DFT results

| formula | symmetry | system | functional | remark | highest zone-center phonon [cm-1] | experiment |
|---|---|---|---|---|---|---|
| osbornite (titanium nitride) | - | -2% [001] uniaxial strain | MEAM (force field) | without LO-TO splitting | 544 | - |
| hcp silver | - | - | r²SCAN | without LO-TO splitting | 165 | - |
| ScBi2FeO6 | R3 | +2.25% biaxial strain in the (0001) plane, other dimensions held | GGA-PBEsol | not the ground state; without LO-TO splitting | 601 | - |
| fluorite-type cobalt disilicide | - | -1.5% equibiaxial strain in (111), other strain components zero | GFN1-xTB (tight binding) | without LO-TO splitting | 366 | - |
| ordered Ga0.2Al0.8As | Imm2, orthorhombic | - | MACE-MPA-0+D3(BJ) (machine-learned potential) | without LO-TO splitting | 349 | - |
| Al3W | I4/mmm, tetragonal | - | GGA-PBEsol | without LO-TO splitting | 374 | - |
| MoSSe | - | sheet, +2.4% biaxial strain in its plane | GFN1-xTB (tight binding) | without LO-TO splitting | 368 | - |
| RbO4I | F-43m, cubic | - | AM05 | without LO-TO splitting | 780 | RbO4I (I41/a): highest zone-centre phonon = 853.3 cm⁻¹ (powder, 293 K, Raman) |
| delta′-niobium nitride | - | - | r²SCAN | without LO-TO splitting | 665 | - |
| Na4BN2Cl | P4/mmm, tetragonal | - | GGA-PBEsol | without LO-TO splitting | 1629 | - |
| Zn2Cd4S5Te | P3m1, trigonal | at 2 GPa | PET-OMAD-S (machine-learned potential) | without LO-TO splitting | 337 | - |
| AlTaN2 | P-6, hexagonal | - | MACE-MPA-0 (machine-learned potential) | without LO-TO splitting | 603 | - |
| trigonal Te | P3221 | -4.5% uniaxial strain along [1-100] | PBE+D3(BJ) | without LO-TO splitting | 127 | unstrained Te (P3221): highest zone-centre phonon = 142 cm⁻¹ (Raman) |
| rock-salt sodium bromide | Fm-3m, cubic | at 4 GPa | GGA-PBE | without LO-TO splitting | 174 | NaBr (Fm-3m): highest zone-centre phonon = 135 cm⁻¹ (film, far-infrared transmission) |
| LaFeAl2O6 | P4/mmm | - | MACE-MPA-0 (machine-learned potential) | without LO-TO splitting | 791 | - |
| hcp Cd | P63/mmc | - | r²SCAN | without LO-TO splitting | 87 | - |
| Ca2AsCl | P3m1, trigonal | - | PET-MAD-S 1.6 (machine-learned potential) | without LO-TO splitting | 244 | - |
| Cs2CuGaCl6 | P-3m1 | - | GGA-PBEsol | without LO-TO splitting | 279 | - |
| ordered Cs0.25K0.75Cl | Pm-3m, cubic | (001) in-plane biaxial strain of -0.8% | CHGNet 0.3.0 (machine-learned potential) | without LO-TO splitting | 158 | - |
| PbGeC2 | P-4m2, tetragonal | -1% [110] uniaxial strain | GGA-PBEsol | without LO-TO splitting | 637 | - |
| MnCoNiGe | F-43m | - | GGA-PBE | without LO-TO splitting | 251 | - |
| NbLaBa2O6 | Fm-3m, cubic | - | RPBE | without LO-TO splitting | 757 | - |
| TlAuTe2 | I-4m2, tetragonal | -2.25% equibiaxial strain in (001), other strain components zero | MACE-MPA-0 (machine-learned potential) | without LO-TO splitting | 118 | - |
| InAgCs2I6 | Fm-3m, cubic | - | GGA-PBE | without LO-TO splitting | 115 | - |